Calculated properties

Measurements on unstrained Al2 Ca1 Ge2 (P-3m1) find a volume of 21.68 Å³/atom (293 K, diffraction). Al2 Ca1 Ge2 [P-3m1] (-0.8% [0001] uniaxial strain) was studied in LDA, where its average volume per atom equals 20 Å³/atom.
Within MACE-MPA-0 (machine-learned potential), B2 Nb1 W1 [Amm2] is found to have an average volume per atom of 11 Å³/atom.
Ti1 W2 [Cmmm] ((001) biaxial strain, ε = -0.75%) was studied in MACE-MPA-0 (machine-learned potential), where its average volume per atom equals 16 Å³/atom.
When unstrained Sr2ZnMoO6 (I4/m) is measured, the volume is 12.46 Å³/atom (diffraction). Within MACE-MPA-0 (machine-learned potential), Sr2ZnMoO6 [Fm-3m] (+2.25% biaxial strain in the (110) plane) is found to have an average volume per atom of 13 Å³/atom.
Within PBEsol, Al2 N1 P1 [R3m] (-0.8% [1-100] uniaxial strain) is found to have an average volume per atom of 15 Å³/atom.
Mo1 S6 Se2 W3 [Imm2] ((010) biaxial strain, ε = +2%) was studied in PBE+D3(BJ), where its average volume per atom equals 19 Å³/atom.
Within PET-OMAD-S (machine-learned potential), ordered CdS0.5Se0.5 [P4/mmm] is found to have an average volume per atom of 21 Å³/atom.
ordered Hf0.25Ti0.75O2 [P2/m] was studied in SevenNet-0+D3(BJ) (machine-learned potential), where its average volume per atom equals 11 Å³/atom.
When unstrained MoN (P63mc) is measured, the volume is 10.01 Å³/atom (diffraction). NiAs-type MoN [P63/mmc] (+1.5% uniaxial strain along [1-100]) was studied in MACE-MPA-0 (machine-learned potential), where its average volume per atom equals 10 Å³/atom.
In experiments on unstrained Nb3Sb (Pm-3n), the volume is 18.24 Å³/atom (diffraction). Nb3Sb [Pm-3n] (-1.6% biaxial strain in the (001) plane) was studied in SevenNet-l3i5 (machine-learned potential), where its average volume per atom equals 18 Å³/atom.
Se3 Ta1 Te1 W1 [P3m1] (-1.6% [11-20] uniaxial strain) was studied in LDA, where its average volume per atom equals 21 Å³/atom.
Within r2SCAN, Nb2 Si8 Ta1 Zr1 [C222] is found to have an average volume per atom of 15 Å³/atom.
Within PBE+U, Ca2 Cu1 Ni2 O5 [Cmmm] is found to have an average volume per atom of 12 Å³/atom.
YCu [Pm-3m] was studied in PET-MAD-S 1.6 (machine-learned potential), where its average volume per atom equals 21 Å³/atom.
Experiment gives Rb2HfF6 (P-3m1) a volume of 17.43 Å³/atom (diffraction). rubidium hexafluorohafnate [P-3m1] was studied in PBE, where its average volume per atom equals 18 Å³/atom.
Within MACE-MPA-0 (machine-learned potential), Al2 Co2 Ti3 [C2/m] ((001) biaxial strain, ε = +1.5%) is found to have an average volume per atom of 14 Å³/atom.